First-principles data

PdRu6 (C2/m, monoclinic)
functional: r²SCAN
unit-cell parameter a: 4.651 Å
b lattice parameter: 2.682 Å
c-axis length: 15.49 Å
mass density: 12.31 g/cc
mean distance to the closest neighbouring atom: 2.643 Å
mean separation ⟨d⟩ between palladium and its 12 closest neighbors: 2.728 Å

AuAg2Sn (I-4m2, tetragonal)
functional: MACE-MPA-0 (machine-learned potential)
E_f: -0.06 eV/atom

ordered InSe0.75S0.25 (Pm, monoclinic)
functional: r2SCAN+D3(BJ)
E_f: -0.69 eV/atom

TiW (R3), V substituting for Ti (12-fold site), 1 in 16
functional: PET-OMat-S (machine-learned potential)
substitution energy E_sub: -0.03 eV

SrCrF6 (R-3m, rhombohedral), (11-20)-oriented surface, 3.6 Å thick
functional: PBEsol+SOC
VBM depth below vacuum: 6.77 eV

SnGe4S2Te3 (Cm), O substituting for S (3-fold site), 1 in 6
functional: optB88-vdW
remark: doubtful: it includes the strain energy of another functional's geometry
substitution energy E_sub: -1.13 eV

BaNiSi (P4/nmm, tetragonal), (100)-oriented surface, 10.0 Å thick
functional: r2SCAN+rVV10
WF: 2.78 eV

VSnS2Se2 (P-3m1, trigonal)
functional: DFT-LDA
DOS near EF (about ±0.4 eV): 0.423 states/eV per atom
degree of spin polarisation around EF: 45.66 %
highest spin moment of any atom: 0.932 Bohr magnetons

BaAlSiF (P4/nmm), (100) surface, 4.2 Å film
functional: HISS
electron affinity (EA): 2.83 eV

ordered LiCl0.5Br0.5 (P-4m2, tetragonal), neutral bromine vacancy (V_{Br}), supercell size: 32 atoms, reference: pure elements
functional: MACE-MPA-0 (machine-learned potential)
ΔEf: 2.93 eV

BeCdZn2S4 (Cm), neutral S vacancy (site 5 of 8), 32-atom cell, from the pure elements
functional: r2SCAN+D3(BJ)-ATM
remark: doubtful: it includes the strain energy of another functional's geometry
ΔEf: 3.03 eV

Sr2HfPbO6 (P2_1/c, monoclinic), (010)-oriented surface, 11.8 Å thick
functional: r²SCAN
electron affinity (EA): 4.15 eV

GaSe (P-6m2, hexagonal), hafnium dopant on a gallium site (Hf_{Ga}) (site 1 of 2), 1/16 substitution
functional: GGA-PBEsol
remark: doubtful: it includes the strain energy of another functional's geometry
substitution energy E_sub: 0.80 eV

ScTiCu4Al2 (P4/mmm), Hg substituting for Al (14-fold site), 1 in 8
functional: rMS-RPBEl
DOS near EF (about ±0.4 eV): 0.336 states/eV per atom

Au3Ga2Al (Pmmn, orthorhombic)
functional: MACE-MPA-0 (machine-learned potential)
E_f: -0.26 eV/atom

Sr5Cu3 (Fmmm, orthorhombic), neutral copper vacancy (V_{Cu}) (8-fold site), periodic cell with 32 atoms
functional: vdW-DF
DOS near EF (about ±0.4 eV): 0.717 states/eV per atom

GeSe2 (Fdd2), Re substituting for Ge (site 1 of 2), 1 in 12
functional: HSE
computed largest gap near EF: 1.255 eV
computed ε(lowest unoccupied) − ε(highest occupied): 1.255 eV
total spin magnetic moment of the cell: 1 Bohr magnetons
highest spin moment of any atom: 0.642 Bohr magnetons
observed: undoped GeSe2 (P21/c): band gap 2.74 eV (at an unstated temperature)

Co2AlSi2 (P-3m1, trigonal), indium dopant on a silicon site (In_{Si}), 1/18 substitution
functional: DFT-LDA
DOS near EF (about ±0.4 eV): 0.374 states/eV per atom

Hf3NbCN2 (Imm2, orthorhombic)
functional: vdW-DF-cx
DOS near EF (about ±0.2 eV): 0.438 states/eV per atom

Zr2N (I4_1/amd, tetragonal), (001)-oriented surface, 9.5 Å thick
functional: r2SCAN+SOC
DOS near EF (about ±0.2 eV): 0.464 states/eV per atom

Ta4AlGe (P4/mcc, tetragonal), niobium dopant on a tantalum site (Nb_{Ta}), 1/16 substitution
functional: optPBE-vdW
remark: doubtful: it includes the strain energy of another functional's geometry
substitution energy E_sub: -0.11 eV

TiSn2PtSe8 (P3m1), In substituting for Sn (site 1 of 2), 1 in 6
functional: TM
computed ε(lowest unoccupied) − ε(highest occupied): 0.000 eV

ordered GaSe0.75S0.25 (C2/m, monoclinic), two-dimensional crystal, N = 3 layers
functional: HISS+SOC
remark: doubtful
electron affinity (EA): 3.57 eV

ZrCo2BSi (I4mm, tetragonal), gallium dopant on a boron site (Ga_{B}), 1/5 substitution
functional: r2SCAN+SOC
remark: doubtful: it includes the strain energy of another functional's geometry
substitution energy E_sub: 1.13 eV

LaYPd2In4 (Amm2), (010) surface, 4.6 Å film
functional: HSE
remark: doubtful: it includes the strain energy of another functional's geometry
γ_surf: 1.03 J m⁻²

NiCuTe (F-43m, cubic), (110)-oriented surface, 6.1 Å thick
functional: DFT-LDA
remark: doubtful: it includes the strain energy of another functional's geometry
γ_surf: 1.04 J m⁻²

Mg2Cd2SeTe3 (Pmm2), P substituting for Te (site 1 of 2), 1 in 12
functional: r²SCAN
unit-cell parameter a: 4.471 Å
b lattice parameter: 8.963 Å
c-axis length: 6.372 Å
average distance from the impurity site to the 4 nearest atoms: 2.501 Å
ΔV_atom/V_atom: -2.054 %

Ti2RuCoSi2 (Pmn2_1, orthorhombic), (100)-oriented surface, 7.6 Å thick
functional: GGA-PBEsol
DOS near EF (about ±0.2 eV): 0.840 states/eV per atom

CaTi2O4-type FeCr2O4, neutral chromium on the iron site (Cr_{Fe}), supercell size: 42 atoms, reference: pure elements
functional: r2SCAN+rVV10
remark: doubtful: it includes the strain energy of another functional's geometry
ΔEf: -1.01 eV

SrYAgSTe2 (Cmcm)
functional: HSE
unit-cell parameter a: 4.356 Å
b lattice parameter: 14.49 Å
c-axis length: 10.61 Å
mass density: 5.669 g/cc
mean distance to the closest neighbouring atom: 2.777 Å
separation of the closest pair of atoms: 2.576 Å

TiAl3-type Pd3In, silicon dopant on a palladium site (Si_{Pd}) (site 2 of 2), 1/24 substitution
functional: r2SCAN+SOC
remark: doubtful: it includes the strain energy of another functional's geometry
substitution energy E_sub: 0.49 eV

Sc2ZnAl (P4/mmm, tetragonal)
functional: PET-MAD-S 1.6 (machine-learned potential)
remark: without LO-TO splitting
highest-frequency Γ mode without LO–TO splitting: 283 cm⁻¹